With MACE-MPA-0 (machine-learned potential), we obtain for the Mg-W-Pt compound Mg2WPt3 (space group P4/mmm) a bulk modulus of 167 GPa. Calculations on the Mn-Ir-Sn compound Mn2IrSn (space group F-43m) with r2SCAN (remark: not the ground state) yield a magnetic moment of 2.1 μB/atom. In the lab, Mn2IrSn (inverse tetragonal Heusler, I-4m2) shows a saturation moment per atom of 0.375 μB (1.8 K, SQUID magnetometry). With r2SCAN, we obtain for ordered Cs0.5Rb0.5LaO2 (space group P-6m2) a volume of 20 Å³/atom. With PET-OMat-S (machine-learned potential), we obtain for ordered Mg0.75Zn0.25S (space group Cmmm) a mean lattice thermal conductivity at 300 K of 2.194 W/(m K) and a mean lattice thermal conductivity at 300 K with a single isotope of each element of 2.211 W/(m K). Calculations on MgZrGa6 (space group P4/mmm) with optB86b-vdW yield a formation energy of -0.3 eV/atom. Calculations on Li2Sr2AsPO8 (space group Amm2) with MACE-MPA-0 (machine-learned potential) yield a formation energy of -2.5 eV/atom. With HSE06, we obtain for the Ta-W compound Ta4W (space group I4/m) a formation energy of -0.1 eV/atom. Calculations on ordered SrPbGeSb1.5As0.5 (space group Cm) with LAK (remark: doubtful: it includes the strain energy of another functional's geometry) yield a formation energy of -0.4 eV/atom. Calculations on Mg3Rh2Cu (space group P4/mmm) with PET-OMAD-S (machine-learned potential) (remark: without LO-TO splitting) yield a highest zone-center phonon of 334 cm-1. Calculations on ordered InAs0.8Sb0.2 (space group R3m) (at 0.5 GPa) with r2SCAN yield a volume of 30 Å³/atom. With PET-OMat-S+D3(BJ) (machine-learned potential), we obtain for MgB2SeS3 (space group Cm) (+2.25% biaxial strain in the (100) plane) a lowest optical phonon at the zone centre (negative if imaginary) of 86.70 cm⁻¹. With PET-OMat-S (machine-learned potential), we obtain for the Zr-Au-Ga compound ZrAuGa (space group P63mc) a bulk modulus of 118 GPa. Calculations on TaTi3Se6Te2 (space group P2/m) (on the lattice of Hf3TaSe6Te2) with r2SCAN+rVV10 yield a lowest optical phonon at the zone centre (negative if imaginary) of -32.24 cm⁻¹. Calculations on strontium osmium oxide (SrOs2O6) (space group P-31m) with r2SCAN yield a lattice constant a of 5.305 Å, a lattice constant c of 5.129 Å, a density of 7.493 g/cm³, a mean distance to the nearest neighbour of 2.012 Å and a mean distance from Os to its 6 nearest neighbours of 1.946 Å. Calculations on potassium sodium arsenide (K2NaAs) (space group F-43m) with MACE-MPA-0 (machine-learned potential) yield a volume of 29 Å³/atom. Calculations on ZrCdSeO6 (space group P312) with LDA yield a lowest optical phonon at the zone centre (negative if imaginary) of -39.87 cm⁻¹.